{"formula": "arsenopyrite-type FeAsSe", "xc": "r2SCAN+rVV10", "V/N [Å³/atom]": 15.5}
{"formula": "Ti2Pd2Ag", "case": "(100)-oriented film, ~15 Å thick, indexed on the ordered crystal's axes, outermost Pd replaced by Au", "xc": "HSE06", "total magnetic moment per atom [μB per atom]": 0.32}
{"formula": "Rh2O3(II)-type Fe2O3", "xc": "rigid-ion Morse (force field)", "V/N [Å³/atom]": 9.2, "experiment": "Fe2O3 (R-3c): volume = 10.04 Å³/atom (diffraction)"}
{"formula": "Ti4Mn3Rh", "sg": "Pmmm, orthorhombic", "case": "Re_Mn (site 1 of 2), 1 out of 12", "xc": "optPBE-vdW", "remark": "doubtful: it includes the strain energy of another functional's geometry", "substitution energy [eV]": 0.01}